Computed values

1. TlGaSSe (R3m): PET-OMat-S (machine-learned potential) (remark: doubtful: it includes the strain energy of another functional's geometry) E_f -0.3 eV per atom
2. KBiZr2O6 (Fm-3m): r2SCAN E_f -2.6 eV per atom
3. cubic perovskite yttrium monoaluminate (Pm-3m): MS2 E_f -3.5 eV per atom; vs lab value: YAlO3 (perovskite, Pnma): formation enthalpy = -1813.4 kJ/mol (298 K)
4. B2 TiCu (Pm-3m), started as P4/mmm: PBE E_f -0.1 eV per atom; vs lab value: TiCu (P4/nmm): formation enthalpy = -22.25 kJ/mol (calorimetry)